First-principles data

| Compound | Symmetry | System | Method | Result | measured |
|---|---|---|---|---|---|
| ordered In0.5Al0.5As0.5Sb0.5 | Pmm2, no. 25 | - | GGA-PBE | a 4.351 Å; b lattice parameter 4.398 Å; cell length c 6.199 Å | - |
| LaCoSi | - | (100) film, about 8 Å thick (on the ordered crystal's own axes) | GGA-PBE | a 4.045 Å; b lattice parameter 7.365 Å; mean nearest-neighbour (NN) spacing 2.464 Å; z_max − z_min of the atomic positions 6.382 Å | - |
| MoGeSi | I4mm, no. 107 | - | GGA-PBEsol | a 3.246 Å; cell length c 8.012 Å | - |
| PbSn4Se5 | I4/mmm, no. 139 | point defect As_{Se} (next to 4 Pb and 2 Sn), 20% As-doped | GGA-PBE | a 4.251 Å; cell length c 30.34 Å; mean dopant–neighbour distance over the 6 closest atoms 2.976 Å; volume change per atom -2.613 % | - |
| Sb2SeTe2 | R3m, no. 160 | - | PBE+D3(BJ) | a 4.195 Å; cell length c 29.06 Å; ρ_calc 6.498 g/cm^3; mean nearest-neighbour (NN) spacing 2.953 Å; mean interlayer distance 9.687 Å | - |
| FeCl3 (iron(III) chloride) | P312, no. 149 | - | rev-vdW-DF2 | a 6.035 Å; cell length c 17.24 Å; ρ_calc 2.973 g/cm^3; mean nearest-neighbour (NN) spacing 2.387 Å; mean interlayer distance 5.746 Å | FeCl3 (hexagonal, R-3): density 2.9 g/cm³ (298 K) |
| MnSbSe2I | C2/m, no. 12 | - | GGA-PBEsol | a 13.09 Å; b lattice parameter 4.002 Å; cell length c 9.851 Å; ρ_calc 5.942 g/cm^3; mean nearest-neighbour (NN) spacing 2.662 Å; β angle of the conventional unit cell 91.58 deg | a = 13.319, b = 4.036, c = 10.105 Å (153 K, X-ray diffraction, on the paper's own axes) |
| HfSnSe4 | P2/m, no. 10 | point defect As_{Se} (next to 2 Hf and 1 Sn), site fraction 1/16 | PBE+D3(BJ) | a 5.864 Å; b lattice parameter 3.788 Å; cell length c 6.831 Å; mean dopant–neighbour distance over the 3 closest atoms 2.672 Å; volume change per atom 0.537 % | - |
| Al (aluminum) | - | thin film exposing the (0001) face, slab thickness of about 7 Å | GGA-PBEsol | a 2.824 Å; mean nearest-neighbour (NN) spacing 2.824 Å; z_max − z_min of the atomic positions 4.703 Å | - |
| ordered SnSe1.5S0.5 | - | vanadium dopant on a tin site (next to 6 Se) in a sheet, site fraction 1/12 | GGA-PBE | a 7.611 Å; z_max − z_min of the atomic positions 3.232 Å; mean dopant–neighbour distance over the 6 closest atoms 2.556 Å; per-atom area change ΔA/A0 -1.055 % | - |
| Ta2NbN3 | P-62m, no. 189 | point defect W_{Nb}, site fraction 1/6 | GGA-PBEsol | a 5.182 Å; cell length c 5.786 Å; mean dopant–neighbour distance over the 6 closest atoms 2.133 Å; volume change per atom -0.325 % | - |
| MgCdZn2Te4 | Pmm2 | - | r²SCAN | a 4.445 Å; b lattice parameter 8.889 Å; cell length c 6.364 Å; ρ_calc 5.137 g/cm^3; mean nearest-neighbour (NN) spacing 2.700 Å; mean Zn–neighbor distance (4 nearest neighbors) 2.670 Å | - |
| Si3CSn2 | P3m1, no. 156 | point defect In_{Si} (next to 1 Si and 3 Sn), site fraction 1/12 | r²SCAN | a 3.865 Å; cell length c 9.860 Å; mean dopant–neighbour distance over the 4 closest atoms 2.652 Å; volume change per atom 1.548 % | - |
| ordered Ga0.5Al0.5Sb | P-4m2, no. 115 | - | DFT-LDA | a 4.310 Å; cell length c 6.096 Å | - |
| ordered PbS0.8Te0.2 | I4/m, no. 87 | - | GGA-PBEsol | a 9.491 Å; cell length c 6.043 Å | - |
| SnGe2Si3N8 | Pm | In substituting for Si (site 3 of 3), 11.1% In | GGA-PBEsol | a 7.885 Å; b lattice parameter 3.077 Å; cell length c 8.073 Å; mean dopant–neighbour distance over the 4 closest atoms 2.096 Å; volume change per atom 3.274 % | - |
| ordered Ga0.25Al0.75N | Cm, no. 8 | -2.25% in-plane biaxial strain, (001)-oriented (hexagonal parent {10-11}) | GGA-PBEsol | a 11.19 Å; b lattice parameter 3.060 Å; cell length c 5.453 Å | - |
| ordered W0.5Mo0.5SeTe | P-6m2, no. 187 | point defect P_{Se}, 25% P-doped | rev-vdW-DF2 | a 3.403 Å; cell length c 13.37 Å; mean dopant–neighbour distance over the 3 closest atoms 2.440 Å; volume change per atom -2.283 % | - |
| LiBaBi | P-6m2 | - | GGA-PBEsol | a 4.862 Å; cell length c 4.784 Å; ρ_calc 5.989 g/cm^3; mean nearest-neighbour (NN) spacing 3.101 Å; shortest interatomic distance d_min 2.807 Å | - |
| RbKTiCl6 | F-43m, no. 216 | vanadium dopant on a titanium site, site fraction 1/4 | GGA-PBEsol | a 9.764 Å; mean dopant–neighbour distance over the 6 closest atoms 2.303 Å; volume change per atom -0.543 % | - |
| Ta2VC3 | Immm, no. 71 | - | GGA-PBEsol | a 3.083 Å; b lattice parameter 4.366 Å; cell length c 9.232 Å; ρ_calc 12.00 g/cm^3; mean nearest-neighbour (NN) spacing 2.158 Å; shortest interatomic distance d_min 2.148 Å | - |
| Na4CuPdF8 | P-1, no. 2 | - | GGA-PBEsol | a 3.328 Å; b lattice parameter 5.803 Å; cell length c 9.316 Å | - |
| eitelite Na2MgC2O6 | - | point defect N_{O}, site fraction 1/24 | r²SCAN | a 4.941 Å; cell length c 16.30 Å; average distance from the dopant atom to the nearest neighboring atom 1.307 Å; volume change per atom 0.752 % | - |
| Cu2ZnO4 | Fddd, no. 70 | point defect Ag_{Cu}, site fraction 1/8 | GGA-PBE | a 7.820 Å; b lattice parameter 7.819 Å; cell length c 10.99 Å; mean dopant–neighbour distance over the 4 closest atoms 2.012 Å; volume change per atom 2.818 % | - |
| ordered TiS0.5Se0.75Te0.75 | P3m1, no. 156 | point defect Br_{Te} (site 3 of 3), site fraction 1/9 | PBE+D3(BJ) | a 3.479 Å; cell length c 25.40 Å; mean dopant–neighbour distance over the 3 closest atoms 2.641 Å; volume change per atom -0.545 % | - |
| Ga2AsBi | C222, no. 21 | at a (110) biaxial strain of -1.5%, indices referred to the ordered structure's axes | GGA-PBE | a 5.996 Å; b lattice parameter 6.175 Å; cell length c 6.049 Å | - |
| SnPt3S6Se2 | P3m1, no. 156 | point defect Cl_{Se} (site 2 of 2), site fraction 1/6 | PBE+D3(BJ) | a 3.644 Å; cell length c 20.26 Å; mean dopant–neighbour distance over the 3 closest atoms 2.514 Å; volume change per atom 0.755 % | - |
| rock-salt zirconium mononitride | Fm-3m, no. 225 | point defect C_{N}, 6.25% C-doped | GGA-PBE | a 4.592 Å; mean dopant–neighbour distance over the 6 closest atoms 2.282 Å; volume change per atom 0.485 % | - |
| TiNbRu4Al2 | R-3m | Sn substituting for Nb, 1 in 4 | r²SCAN | a 4.318 Å; cell length c 21.18 Å; mean dopant–neighbour distance over the 8 closest atoms 2.651 Å; volume change per atom 0.289 % | - |
| ordered Cd0.75Zn0.25S0.5Se0.5 | Pm, no. 6 | point defect Ga_{Cd} (site 3 of 3), site fraction 1/12 | GGA-PBE | a 7.292 Å; b lattice parameter 4.195 Å; cell length c 7.287 Å; volume change per atom -0.212 % | - |
| TaWS2Se2 | P3m1, no. 156 | vanadium dopant on a tantalum site, site fraction 1/4 | PBE+D3(BJ) | a 3.273 Å; cell length c 12.36 Å; mean dopant–neighbour distance over the 6 closest atoms 2.452 Å; volume change per atom -1.245 % | - |
| BiIn3O6 | R3, no. 146 | point defect Sn_{In} (site 3 of 3), site fraction 1/9 | GGA-PBE | a 5.740 Å; cell length c 14.95 Å; mean dopant–neighbour distance over the 6 closest atoms 2.165 Å; volume change per atom 0.610 % | - |